GGA-PBE gives rhombohedral Hf1 N5 Nb1 Ti3 (R3m) (biaxially strained by +0.5% in the (0001) plane) a D(E) averaged from about 0.2 eV below to about 0.2 eV above EF of 0.420 states/eV per atom, a strain energy per atom of 0.686 meV per atom and a direction-averaged in-plane stress σip (positive for tension) of 2.323 GPa.
GGA-PBE gives orthorhombic Mo1 N2 Ti3 (Imm2) (biaxially strained by -3% in the (001) plane) a cell volume per atom of 12.1 Å3/atom.
LDA gives Fe (Im-3m) (no spin) a calculated Eg of 0.00 eV. Measurements on Fe (Im-3m) find a band gap of 0 eV (a metal, no gap).
PET-MAD-S 1.6 (machine-learned potential) predicts that hexagonal Cd1 Mg1 Se2 (P6_3mc) (same cell size and shape as MgZnSe2) has a min. optical phonon freq. at Γ (imag. as negative) of 22.57 cm-1.
GGA-PBEsol gives hexagonal In1 Li1 Sn1 (P6_3/mmc) a calculated density of 5.774 g/cm^3, a mean nearest-neighbour distance of 2.987 Å, a cell parameter a of 5.082 Å, a length of lattice vector c of 6.185 Å and an average distance from the In site to its 11 nearest neighbors of 3.171 Å.
GGA-PBEsol gives rhombohedral Ge1 Hg1 O3 (R32) (biaxially strained by -1% in the (0001) plane) (remark: doubtful) a D(E) averaged from about 0.2 eV below to about 0.2 eV above EF of 0.035 states/eV per atom.
GGA-PBEsol gives orthorhombic Si4 Ta1 Ti1 (Amm2) a calculated Eg of 0.00 eV.
PET-MAD-S 1.6 (machine-learned potential) gives monoclinic C4 Ta2 Ti1 V1 (C2/m) (under uniaxial strain of -1% in the [010] direction) a cell volume per atom of 10.3 Å3/atom.
PET-MAD-S 1.6 (machine-learned potential) predicts that rhombohedral Mo1 N4 Ti2 Zr1 (R3m) (biaxially strained by +2.4% in the (10-10) plane) has a cell volume per atom of 10.5 Å3/atom.
r²SCAN gives monoclinic Co3 F8 Li4 O1 (Cm) (biaxially strained by -2% in the (100) plane) a largest local spin magnetic moment μ_spin of 2.617 μ_B, a strain energy per atom of 4.654 meV per atom and a direction-averaged in-plane stress σip (positive for tension) of -4.067 GPa.
LDA gives TaMoSe4 (P-3m1) a D(E) averaged from about 0.4 eV below to about 0.4 eV above EF of 0.358 states/eV per atom.
PBEsol+D3(BJ) predicts that an atomically thin sheet of Bi1 In1 S1 Te2 (remark: doubtful) has an E_vac − E_CBM of 4.78 eV.